{"compound": "Pt5Ag3", "space_group": "R-3m", "method": "TM", "remark": "doubtful", "density of electronic states g(E) within roughly 0.2 eV on either side of the Fermi level [states/eV per atom]": 0.666}
{"compound": "CsTaCl3", "space_group": "P63/mmc", "method": "DFT-PBEsol", "remark": "doubtful: a missing or small moment may come from starting with too little spin, or none", "density of electronic states g(E) within roughly 0.2 eV on either side of the Fermi level [states/eV per atom]": 0.338}
{"compound": "Cu5Au2Al", "space_group": "I4/mmm", "method": "r2SCAN+SOC", "density of electronic states g(E) within roughly 0.2 eV on either side of the Fermi level [states/eV per atom]": 0.281}
{"compound": "USbS", "space_group": "P4/nmm", "method": "rVV10+SOC", "density of electronic states g(E) within roughly 0.2 eV on either side of the Fermi level [states/eV per atom]": 1.273, "maximum site-projected spin moment [Bohr magnetons]": 2.038, "maximum absolute local orbital moment [Bohr magnetons]": 2.288}
{"compound": "KMn2S2", "space_group": "I4/mmm", "method": "DFT-PBEsol", "remark": "doubtful", "density of electronic states g(E) within roughly 0.2 eV on either side of the Fermi level [states/eV per atom]": 0.763, "spin polarisation in the vicinity of the Fermi level [%]": -34.48, "maximum site-projected spin moment [Bohr magnetons]": 0.877}
{"compound": "AgInSeTe", "space_group": "R3m", "system": "(0001) in-plane biaxial strain of +1.2%", "method": "DFT-r2SCAN", "density of electronic states g(E) within roughly 0.2 eV on either side of the Fermi level [states/eV per atom]": 0.247, "strain energy [meV atom⁻¹]": 2.155, "avg. in-plane stress (+ = tension) [GPa]": 0.947}
{"compound": "L12 TaIr3", "method": "optB88-vdW", "density of electronic states g(E) within roughly 0.2 eV on either side of the Fermi level [states/eV per atom]": 0.383, "Fermi-surface average of v_F [10⁵ m/s]": 5.961}
{"compound": "Ir3Ni5", "space_group": "Cmmm", "method": "TM", "density of electronic states g(E) within roughly 0.2 eV on either side of the Fermi level [states/eV per atom]": 1.389}
{"compound": "YCd4", "space_group": "P21/m", "system": "fixed YGa4 cell", "method": "v2-sregTM", "remark": "doubtful: a control may not isolate what it is meant to, or may not be quite as described", "density of electronic states g(E) within roughly 0.2 eV on either side of the Fermi level [states/eV per atom]": 0.619}
{"compound": "WMo2Ni", "space_group": "P4/mmm", "method": "DFT-PBEsol", "density of electronic states g(E) within roughly 0.2 eV on either side of the Fermi level [states/eV per atom]": 0.797, "Fermi-surface average of v_F [10⁵ m/s]": 5.270, "VRH shear modulus G [GPa]": 86.13, "modulus of elasticity (Hill average) [GPa]": 233.9, "elastic modulus C11 [GPa]": 321.9, "elastic modulus C12 [GPa]": 248.5}
{"compound": "KPrS2", "space_group": "R-3m", "method": "TM", "remark": "doubtful: the cells may be in different spin or electronic states, so their differences needn't come from the stated change", "density of electronic states g(E) within roughly 0.2 eV on either side of the Fermi level [states/eV per atom]": 1.087, "Fermi-surface average of v_F [10⁵ m/s]": 0.718}
{"compound": "HfSTe", "space_group": "P-6m2", "system": "on the lattice of ReSTe", "method": "rev-vdW-DF2", "density of electronic states g(E) within roughly 0.2 eV on either side of the Fermi level [states/eV per atom]": 0.744}
{"compound": "BaPtSi3", "space_group": "I4mm", "system": "(001) in-plane biaxial strain of -3%", "method": "rMS-RPBEl", "density of electronic states g(E) within roughly 0.2 eV on either side of the Fermi level [states/eV per atom]": 0.292, "strain energy [meV atom⁻¹]": 22.59, "avg. in-plane stress (+ = tension) [GPa]": -6.324}
{"compound": "Np2Rh2Sn", "space_group": "P4/mbm", "method": "DFT-r2SCAN", "density of electronic states g(E) within roughly 0.2 eV on either side of the Fermi level [states/eV per atom]": 0.905, "spin polarisation in the vicinity of the Fermi level [%]": 49.49, "maximum site-projected spin moment [Bohr magnetons]": 3.321}
{"compound": "ScGeSe3", "space_group": "Cmc21", "method": "r2SCAN+rVV10", "density of electronic states g(E) within roughly 0.2 eV on either side of the Fermi level [states/eV per atom]": 0.235}
{"compound": "UNi2Al3", "space_group": "P6/mmm", "method": "DFT (LDA)", "remark": "not the ground state", "density of electronic states g(E) within roughly 0.2 eV on either side of the Fermi level [states/eV per atom]": 1.188, "spin polarisation in the vicinity of the Fermi level [%]": 50.16, "maximum site-projected spin moment [Bohr magnetons]": 1.222}
{"compound": "ZnGeSb2", "space_group": "R3m", "method": "DFT-PBEsol", "density of electronic states g(E) within roughly 0.2 eV on either side of the Fermi level [states/eV per atom]": 0.214, "Fermi-surface average of v_F [10⁵ m/s]": 5.214}
{"compound": "Ta6InBi", "space_group": "Pm-3", "method": "DFT-r2SCAN", "density of electronic states g(E) within roughly 0.2 eV on either side of the Fermi level [states/eV per atom]": 1.105}
{"compound": "Y4BiSb3", "space_group": "Cmmm", "method": "SCAN+rVV10", "density of electronic states g(E) within roughly 0.2 eV on either side of the Fermi level [states/eV per atom]": 0.123}
{"compound": "UGa2", "space_group": "P6/mmm", "method": "DFT-r2SCAN", "remark": "doubtful: the cell's symmetry or starting geometry may have kept it from a lower structure", "density of electronic states g(E) within roughly 0.2 eV on either side of the Fermi level [states/eV per atom]": 0.802, "Fermi-surface average of v_F [10⁵ m/s]": 4.079, "spin polarisation in the vicinity of the Fermi level [%]": 28.52, "maximum site-projected spin moment [Bohr magnetons]": 2.373, "lab value": "ordered moment 3 μB (for U, give or take 0.2, by neutron diffraction, on a powder)"}
{"compound": "titanium monoboride", "space_group": "Pnma", "system": "under uniaxial strain of +4.5% in the [100] direction", "method": "BEEF-vdW", "density of electronic states g(E) within roughly 0.2 eV on either side of the Fermi level [states/eV per atom]": 0.520, "strain energy [meV atom⁻¹]": 23.88, "σ (uniaxial, tension positive) [GPa]": 15.85}
{"compound": "W8Pt", "space_group": "I4/mmm", "system": "under 4 GPa", "method": "DFT-PBEsol", "density of electronic states g(E) within roughly 0.2 eV on either side of the Fermi level [states/eV per atom]": 0.806}
{"compound": "Fe8Co", "space_group": "I4/mmm", "method": "GAM", "density of electronic states g(E) within roughly 0.2 eV on either side of the Fermi level [states/eV per atom]": 0.754, "spin polarisation in the vicinity of the Fermi level [%]": -67.09, "maximum site-projected spin moment [Bohr magnetons]": 2.789}
{"compound": "PdNi2InSb", "space_group": "P3m1", "method": "LDA (VWN)", "density of electronic states g(E) within roughly 0.2 eV on either side of the Fermi level [states/eV per atom]": 0.553}
{"compound": "Lu3O", "space_group": "P63/mcm", "system": "(10-10) in-plane biaxial strain of -0.8%", "method": "DFT-r2SCAN", "density of electronic states g(E) within roughly 0.2 eV on either side of the Fermi level [states/eV per atom]": 0.852, "strain energy [meV atom⁻¹]": 1.295, "avg. in-plane stress (+ = tension) [GPa]": -1.204}
{"compound": "VNi2Al", "space_group": "P4/mmm", "system": "-1% biaxial strain in the (001) plane", "method": "DFT-PBEsol", "density of electronic states g(E) within roughly 0.2 eV on either side of the Fermi level [states/eV per atom]": 0.920, "Fermi-surface average of v_F [10⁵ m/s]": 3.174, "strain energy [meV atom⁻¹]": 0.901, "avg. in-plane stress (+ = tension) [GPa]": -1.605}
{"compound": "CaFe2C2", "space_group": "I4/mmm", "method": "DFT (LDA)", "density of electronic states g(E) within roughly 0.2 eV on either side of the Fermi level [states/eV per atom]": 0.526}
{"compound": "NbMoS2Se2", "space_group": "R3m", "system": "under 3 GPa", "method": "rev-vdW-DF2", "density of electronic states g(E) within roughly 0.2 eV on either side of the Fermi level [states/eV per atom]": 0.479}
{"compound": "Hf4FeAl2O", "space_group": "P-3m1", "method": "TASK", "density of electronic states g(E) within roughly 0.2 eV on either side of the Fermi level [states/eV per atom]": 0.508, "spin polarisation in the vicinity of the Fermi level [%]": 8.62, "maximum site-projected spin moment [Bohr magnetons]": 1.652}
{"compound": "TiZrTaSe6", "space_group": "P3m1", "method": "HISS", "density of electronic states g(E) within roughly 0.2 eV on either side of the Fermi level [states/eV per atom]": 0.273}
{"compound": "Zr2VS4Se2", "space_group": "P3m1", "system": "under 2 GPa", "method": "HSE06+D3(BJ)", "density of electronic states g(E) within roughly 0.2 eV on either side of the Fermi level [states/eV per atom]": 0.048, "spin polarisation in the vicinity of the Fermi level [%]": 59.60, "maximum site-projected spin moment [Bohr magnetons]": 1.340}
{"compound": "uranium dibismuthide", "space_group": "P4/nmm", "method": "rVV10", "remark": "not the ground state", "density of electronic states g(E) within roughly 0.2 eV on either side of the Fermi level [states/eV per atom]": 2.178, "spin polarisation in the vicinity of the Fermi level [%]": 76.54, "maximum site-projected spin moment [Bohr magnetons]": 2.196, "lab value": "ordered moment 2.1 μB (Cu2Sb type, for U, neutron diffraction)"}